Computed values

formula  space group  case  method  remark  result  experiment
NaCd2InSe2S2  Fmm2  -  HSE12  -  calculated minimum direct band gap 2.487 eV  -
monoclinic O$_{7}$Sb$_{2}$Zn$_{2}$  C2/c, no. 15  -  LDA  doubtful: it includes the strain energy of another functional's geometry  E$_{form}$ -1.58 eV/atom  -
tetragonal CaPb$_{4}$Te$_{5}$  I4/mmm, no. 139  -  PET-OMat-S (machine-learned potential)  without LO-TO splitting  highest Γ-point phonon frequency 154 cm-1  -
ScInAl2N4  P-4m2  +2.4% biaxial strain in the (100) plane  r2SCAN  -  lowest zone-centre optic mode frequency (negative when imaginary) 117.9 cm-1; orientation-averaged phonon thermal conductivity at room temperature 57.91 W/(m·K); κ$_{ph}$(300 K) perpendicular to the c axis 74.31 W/(m·K); c-axis phonon thermal conductivity κ$_{ph}$ at room temperature 25.11 W/(m·K); κ$_{l}$,avg (300 K, no isotope scattering) 58.10 W/(m·K)  -
cubic AsRuTa  F$\bar{4}$3m, no. 216  -  PBEsol  -  V/N 17.2 Å³ per atom  -
cubic Sb$_{3}$Sc$_{4}$Se  Pm$\bar{3}$m, no. 221  -  PET-OMAD-S (machine-learned potential)  -  bulk modulus B 73 GPa  -
orthorhombic ordered HgBr$_{0.75}$Cl$_{0.75}$I$_{0.5}$  Fmm2, no. 42  -  rVV10  doubtful: the cell and its end members may not have kept one structure  enthalpy of mixing ΔH$_{mix}$ from the Pmm2 end members Hg$_{2}$Br$_{3}$I and Hg$_{2}$Cl$_{3}$I 3.802 meV per atom  -
orthorhombic AuH$_{2}$K  Immm, no. 71  -  PBEsol  -  crystal density 5.327 g/cm^3; mean NN distance 2.129 Å; a-axis lattice constant 5.238 Å; b-axis lattice constant 5.716 Å; unit-cell edge length c 9.914 Å; Au-site bond length averaged over the 4 nearest neighbours 1.876 Å  -
cubic H$_{6}$LaNaRu  F$\bar{4}$3m, no. 216  -  RPA@r2SCAN  -  E$_{form}$ -0.50 eV/atom  -
monoclinic LaRb$_{2}$Te$_{4}$Y  P2/m, no. 10  -  r2SCAN+D3(BJ)-ATM  -  ⟨ε$_{∞}$⟩ 5.636; mean long-wavelength refractive index 2.374  -
orthorhombic ordered YIn$_{0.5}$Ga$_{0.5}$N$_{2}$  Amm2, no. 38  -  r2SCAN  -  V/N 15.8 Å³ per atom  -
TiRu2  Fd-3m  -  HSE06  without LO-TO splitting  highest Γ-point phonon frequency 314 cm-1  -
tetragonal AlHfZn  I4mm, no. 107  -  LDA  -  density of states within about 0.2 eV of the Fermi energy 0.521 states/eV per atom; mean Fermi velocity ⟨v$_{F}$⟩ 5.081 10⁵ m/s  -
Ba4Ag3AuSb4  C2  -  r2SCAN  -  crystal density 6.753 g/cm^3; mean NN distance 3.059 Å; a-axis lattice constant 6.772 Å; b-axis lattice constant 16.70 Å; unit-cell edge length c 6.772 Å; conventional unit cell angle β 90.21 °  -
orthorhombic HgSe  Pnma, no. 62  -  HSE06+D3(BJ)  -  V/N 26.4 Å³ per atom  HgSe (F-43m): volume 28.15 Å³/atom (diffraction)
Ta3Sn  Pm-3n  -  r2SCAN-L  -  density of states within about 0.2 eV of the Fermi energy 1.175 states/eV per atom  -